{"compound": "CaRuO4", "space_group": "#60", "system": "(010)-oriented surface", "method": "r2SCAN meta-GGA", "specific surface energy [J/m2]": 0.7}
{"compound": "κ-Hf9Mo4B", "method": "r2SCAN meta-GGA", "V/N [Å3/atom]": 19, "lab value": "volume 19.27 Å³/atom (diffraction)"}